Computed values

Calculations on NbV₄Mo (No. 216) with PET-OMAD-S (machine-learned potential) yield a volume per atom of 14 Å^3/atom. As measured, unstrained MoS2 (R3m) has a volume of 17.61 Å³/atom (diffraction). Calculations on 3R-MoS₂ (-0.75% biaxial strain in the (0001) plane) with PBE+D3(BJ) yield a volume per atom of 17 Å^3/atom. Calculations on ScGaO3 (R3c) with CHGNet 0.3.0 (machine-learned potential) yield a volume per atom of 11 Å^3/atom. As measured, YZn (Pm-3m) has a volume of 22.90 Å³/atom (diffraction). With SevenNet-0 (machine-learned potential), we obtain for B2 YZn (No. 221) a volume per atom of 23 Å^3/atom. Calculations on InLiO (No. 123) with DFT (LDA) yield a volume per atom of 13 Å^3/atom. Experimentally, unstrained LuRu3B2 (P6/mmm) has a volume of 12.88 Å³/atom (diffraction). With DFT-r2SCAN, we obtain for LuRu₃B₂ (No. 191) (+3% biaxial strain in the (0001) plane) a volume per atom of 13 Å^3/atom. Calculations on SrCaHfZrO₆ (No. 216) (at 3 GPa) with DFT-r2SCAN yield a volume per atom of 14 Å^3/atom. Calculations on Sc₂AlGa₃As₆ (No. 8) (at 1.5 GPa) with DFT-PBE yield a volume per atom of 20 Å^3/atom. When unstrained TiPO4 (Cmcm) is measured, the volume is 11.09 Å³/atom (diffraction). With PET-OMAD-S (machine-learned potential), we obtain for TiPO₄ (No. 63) (-1% biaxial strain in the (010) plane) a volume per atom of 11 Å^3/atom. With GFN1-xTB (tight binding), we obtain for PbGeSi14 (P-4m2) a volume per atom of 23 Å^3/atom. With DFT-PBE, we obtain for In₃Al₂BN₆ (No. 157) (+0.5% uniaxial strain along [0001]) a volume per atom of 12 Å^3/atom. Calculations on Si3Ge5 (Cm) (+1% biaxial strain in the (001) plane) with DFT-r2SCAN yield a volume per atom of 22 Å^3/atom. Measurements on unstrained MgAl2O4 (Fd-3m) find a volume of 9.87 Å³/atom (diffraction). With PET-OMat-S (machine-learned potential), we obtain for MgAl₂O₄ (No. 74) (+1.2% biaxial strain in the (010) plane) a volume per atom of 10 Å^3/atom. Calculations on Ga₃O₄ (No. 227) (+1.6% uniaxial strain along [001]) with DFT-r2SCAN yield a volume per atom of 11 Å^3/atom. With DFT-PBE, we obtain for Cs₄ZrSnI₁₂ (No. 166) a volume per atom of 48 Å^3/atom. Calculations on ordered Hg₀.₅Zn₀.₅S (No. 156) with PET-OMat-S (machine-learned potential) yield a volume per atom of 23 Å^3/atom. With DFT-r2SCAN, we obtain for Ga₆AsSb₅ (No. 8) a volume per atom of 28 Å^3/atom. As measured, unstrained Ag (P63/mmc) has a volume of 17.81 Å³/atom (diffraction). Calculations on hcp Ag (P63/mmc) (-1% biaxial strain in the (0001) plane) with DFT-PBE yield a volume per atom of 18 Å^3/atom. With WC, we obtain for ZnAl₆SiN₈ (No. 6) a volume per atom of 11 Å^3/atom. Calculations on TiTaCN (No. 160) (at 6 GPa) with DFT-r2SCAN yield a volume per atom of 10 Å^3/atom. Calculations on VTaGe4 (Pmc21) with DFT-PBEsol yield a volume per atom of 16 Å^3/atom. Calculations on MgZn₂O₃ (No. 12) (+1.5% biaxial strain in the (001) plane) with rigid-ion Morse (force field) yield a volume per atom of 9 Å^3/atom. Calculations on CuNb (No. 221) with DFT-PBEsol yield a volume per atom of 15 Å^3/atom. Calculations on BaNi₂P₂ (No. 139) (+2% biaxial strain in the (001) plane) with PET-OMat-S (machine-learned potential) yield a volume per atom of 19 Å^3/atom. When LaGaO3 (R-3c) is measured, the volume is 11.91 Å³/atom (diffraction). Calculations on rhombohedral LaGaO3 (R-3c) with PET-OMAD-S (machine-learned potential) yield a volume per atom of 12 Å^3/atom. With MACE-MPA-0 (machine-learned potential), we obtain for TaCoCr (No. 156) a volume per atom of 14 Å^3/atom. Calculations on CsGeClI₂ (No. 123) with DFT-r2SCAN yield a volume per atom of 38 Å^3/atom. With DFT-PBEsol, we obtain for STiO4 (Cmmm) a volume per atom of 10 Å^3/atom. Calculations on HfVPtSe₆ (No. 156) (-2% biaxial strain in the (11-20) plane) with PBE+D3(BJ) yield a volume per atom of 21 Å^3/atom. With PET-OMAD-S (machine-learned potential), we obtain for NaScSTe (No. 11) (Pm order with 56% unlike pairs) a volume per atom of 24 Å^3/atom. With PBE+D3(BJ), we obtain for Al₄Te₂SeS (No. 156) (-1% uniaxial strain along [1-100]) a volume per atom of 26 Å^3/atom. With DFT-r2SCAN, we obtain for ordered WSi₀.₅Ge₀.₅ (No. 12) a volume per atom of 15 Å^3/atom.